antiperovskite Co3ZnC
functional: DFT (PBE)
elastic constant C44: 90.91 GPa
largest spin moment on one atom: 0.393 μB
Poisson's ratio (Hill average): 0.281
longitudinal speed of sound in a polycrystal: 6.779 km/s
transverse speed of sound in a polycrystal: 3.743 km/s
elastic Debye temperature: 568.8 K

Al3Ni (Pm-3m)
functional: DFT (PBEsol)
elastic constant C44: 39.67 GPa
Poisson's ratio (Hill average): 0.339
longitudinal speed of sound in a polycrystal: 6.784 km/s
transverse speed of sound in a polycrystal: 3.347 km/s
elastic Debye temperature: 467.4 K

barium tin hafnium oxide (BaSnHf2O6) (P4/mmm, No. 123)
functional: MACE-MPA-0 (machine-learned potential)
elastic constant C44: 57.01 GPa
Poisson's ratio (Hill average): 0.300
longitudinal speed of sound in a polycrystal: 5.786 km/s
transverse speed of sound in a polycrystal: 3.093 km/s
elastic Debye temperature: 421.2 K

paraguanajuatite (Bi2Se3)
functional: PBE+D3
elastic constant C44: 21.82 GPa

magnesium zinc selenide (MgZnSe2) (P3m1, No. 156)
functional: PET-MAD-S 1.6 (machine-learned potential)
elastic constant C44: 17.74 GPa
Poisson's ratio (Hill average): 0.320
longitudinal speed of sound in a polycrystal: 4.409 km/s
transverse speed of sound in a polycrystal: 2.271 km/s
elastic Debye temperature: 260.5 K

Li2NiCuO4 (I-4m2)
functional: PET-OMat-S (machine-learned potential)
elastic constant C44: 76.86 GPa
Poisson's ratio (Hill average): 0.237
longitudinal speed of sound in a polycrystal: 6.825 km/s
transverse speed of sound in a polycrystal: 4.005 km/s
elastic Debye temperature: 643.8 K

CuPt-ordered Ga2PAs (R3m, No. 160), lattice fixed to that of Al2PAs
functional: MACE-MPA-0 (machine-learned potential)
elastic constant C44: 36.67 GPa
Poisson's ratio (Hill average): 0.281
longitudinal speed of sound in a polycrystal: 5.350 km/s
transverse speed of sound in a polycrystal: 2.955 km/s
elastic Debye temperature: 350.2 K

Ti4Co5Pt intermetallic (P4/mmm, No. 123)
functional: SevenNet-l3i5 (machine-learned potential)
elastic constant C44: 45.05 GPa
Poisson's ratio (Hill average): 0.398

mercury barium manganese oxide (HgBa2MnO4) (P4/mmm, No. 123)
functional: SevenNet-l3i5 (machine-learned potential)
elastic constant C44: 10.98 GPa
Poisson's ratio (Hill average): 0.215
longitudinal speed of sound in a polycrystal: 2.995 km/s
transverse speed of sound in a polycrystal: 1.804 km/s
elastic Debye temperature: 224.2 K

copper indium gallium oxide (Cu2InGaO4) (P-3m1, No. 164)
functional: MACE-MPA-0 (machine-learned potential)
elastic constant C44: 27.29 GPa

Fe2Co5 intermetallic (I4/mmm, No. 139)
functional: EAM (force field)
elastic constant C44: 97.56 GPa
Poisson's ratio (Hill average): 0.357
longitudinal speed of sound in a polycrystal: 5.112 km/s
transverse speed of sound in a polycrystal: 2.409 km/s
elastic Debye temperature: 359.8 K

Fe2PtNi9 intermetallic (P4/mmm, No. 123)
functional: EAM (force field)
elastic constant C44: 116.6 GPa

fcc Ni
functional: DFT (PBEsol)
elastic constant C44: 145.8 GPa
largest spin moment on one atom: 0.644 μB
transverse speed of sound in a polycrystal: 3.332 km/s
elastic Debye temperature: 507.9 K
measured: C44 124.2 GPa (fcc), ordered moment 0.6 μB (for Ni, reduced to saturation at 0 K), transverse speed of sound 2929 m/s (293 K, unmagnetised, soft), Debye temperature 390 K (295 K)

zinc zirconium hydride (ZnZrH6) (R-3m, No. 166)
functional: PET-OMAD-S (machine-learned potential)
elastic constant C44: 29.77 GPa
Poisson's ratio (Hill average): 0.351
longitudinal speed of sound in a polycrystal: 5.242 km/s
transverse speed of sound in a polycrystal: 2.511 km/s
elastic Debye temperature: 447.3 K

TaSiC2 (P3m1)
functional: PET-MAD-S 1.6 (machine-learned potential)
elastic constant C44: 71.25 GPa
Poisson's ratio (Hill average): 0.304
longitudinal speed of sound in a polycrystal: 6.551 km/s
transverse speed of sound in a polycrystal: 3.478 km/s
elastic Debye temperature: 501.2 K

magnesium vanadium nitride (Mg4VN4) (P-43m, No. 215)
functional: DFT (PBEsol)
elastic constant C44: 73.62 GPa
largest spin moment on one atom: 0.970 μB
Poisson's ratio (Hill average): 0.254
longitudinal speed of sound in a polycrystal: 8.743 km/s
transverse speed of sound in a polycrystal: 5.022 km/s
elastic Debye temperature: 723.1 K